First-principles data

We ran r2SCAN on CaB2H8 (space group Ccce) and found that its formation energy is -0.12 eV per atom.
When potassium copper fluoride (KCu2F6) (space group Ima2) is calculated with HSE06, the calculated band gap is 0.00 eV.
We ran r2SCAN on Y5B (space group P21/c) and found that its density is 4.38 g/cm³, its energy above competing phases is 22 meV/atom and its states at Fermi level is 0.77 per eV per atom.
We ran G0W0 with spin-orbit coupling on barium tin sulfide (BaSnS3) (space group Pnma) and found that its calculated band gap is 1.94 eV.
When magnesium tungsten oxide (Mg2WO5) (space group P-1) (non-spin-polarized) is calculated with r2SCAN+U, the volume is 10.9 Å³ per atom.
We ran r2SCAN0 on lithium aluminum chloride (LiAlCl4) (space group P21/c) and found that its volume is 24.6 Å³ per atom. Experimentally, it has a volume of 24.63 Å³/atom (diffraction).
We ran r2SCAN+U on vanadium molybdenum oxide (VMoO5) (space group Cc) and found that its volume is 14.2 Å³ per atom. As measured, VMoO5 (P4/n) has a volume of 13.30 Å³/atom (diffraction).
When ruthenium tantalum oxide (RuTaO5) (space group P2/c) is calculated with r2SCAN+rVV10, the volume is 11.1 Å³ per atom.
When La2Ni2Te5 (space group P63/mmc) is calculated with r2SCAN+rVV10, the net magnetic moment is 0.06 μB per atom.
When the (110) face of niobium boride (NbB) (space group I41/amd) is calculated with r2SCAN, the surface energy is 3.17 J/m².
We ran r2SCAN on VCu2Zn intermetallic (space group P4/mmm) and found that its volume is 12.6 Å³ per atom.
When NbPTe3Se (space group P4/nmm) is calculated with r2SCAN+rVV10 (remark: the magnetic order is undecided), the net magnetic moment is 0.02 μB per atom.